First-principles data

VRhGa (space group I4mm) by MACE-MPA-0 (machine-learned potential) -> bulk modulus B0 154 GPa
monoclinic AlNbO4 (space group C2/m) by PET-OMAD-S (machine-learned potential) -> bulk modulus B0 179 GPa
CuBiO2 (space group C2/m) by DFT (PBEsol) -> bulk modulus B0 63 GPa
Be₂CdSe₃ (space group #9) by MACE-MPA-0 (machine-learned potential) -> bulk modulus B0 63 GPa
MgY₂Ag (space group #123) by DFT (PBEsol) -> bulk modulus B0 55 GPa
Ca₂MgPAs (space group #36) by r2SCAN meta-GGA -> bulk modulus B0 51 GPa
CaOCl (space group #12) by PET-MAD-S 1.6 (machine-learned potential) -> bulk modulus B0 26 GPa
Cd₄MgHgSe₅Te (space group #8) by PET-OMat-S (machine-learned potential) -> bulk modulus B0 42 GPa
Ba4BiP3O10 (space group P1) by r2SCAN meta-GGA -> bulk modulus B0 54 GPa
B₃PAsSb (space group #156) by MACE-MPA-0 (machine-learned potential) -> bulk modulus B0 145 GPa
VMg3Se4 (space group P-43m) by DFT (PBEsol) -> bulk modulus B0 22 GPa
Li₆AsO₅I (space group #216) by DFT (PBEsol) -> bulk modulus B0 57 GPa
Na₂CdO₂ (space group #139) by DFT (PBEsol) -> bulk modulus B0 47 GPa
Ca₂SiO₄ (dicalcium silicate) (space group #55) by DFT (PBEsol) -> bulk modulus B0 149 GPa; vs measured: Ca2SiO4 (P21/c): bulk modulus = 103 GPa (powder)
Sc₂ZrTiAg₈ (space group #139) by DFT (PBEsol) -> bulk modulus B0 117 GPa
Zr₃Sc₂Zn (space group #123) by DFT (PBEsol) -> bulk modulus B0 84 GPa
KMgTeI (space group #156) by PET-OMAD-S (machine-learned potential) -> bulk modulus B0 21 GPa
SrCu2SiS4 (space group I-42m) by HISS -> bulk modulus B0 62 GPa
TiFeCoAl (space group F-43m) by PET-OMAD-S (machine-learned potential) -> bulk modulus B0 191 GPa
Al2AsSb (space group R3m) by PET-OMAD-S (machine-learned potential) -> bulk modulus B0 57 GPa
La2SeS3 (space group Imm2) by DFT (PBEsol) -> bulk modulus B0 53 GPa
LiMgHgP (space group F-43m) by DFT (PBEsol) -> bulk modulus B0 57 GPa
Sc₃GaO (space group #47) by SevenNet-l3i5 (machine-learned potential) -> bulk modulus B0 86 GPa
Au6CdAg (space group Cmmm) by PET-MAD-S 1.6 (machine-learned potential) -> bulk modulus B0 107 GPa
PdCoO₂ delafossite by r2SCAN meta-GGA -> bulk modulus B0 231 GPa; vs measured: bulk modulus = 224 GPa (3-layer polytype, powder, high-pressure XRD to 10 GPa)
MnHfH₆ (space group #166) by DFT (PBEsol) -> bulk modulus B0 128 GPa
NbCoSi (space group #216) by PET-OMat-S (machine-learned potential) -> bulk modulus B0 204 GPa
Ba₂SrSnO (space group #123) by DFT-LDA -> bulk modulus B0 48 GPa
Mg₃Sc₄Rh (space group #123) by DFT (PBEsol) -> bulk modulus B0 57 GPa
MgLaRh₄ (space group #216) by PET-OMAD-S (machine-learned potential) -> bulk modulus B0 150 GPa
HfZr₂Co₃Zn₃In₃ (space group #44) by PET-OMat-S (machine-learned potential) -> bulk modulus B0 121 GPa
Ti₄MoWAl₆ (space group #12) by EAM (force field) -> bulk modulus B0 73 GPa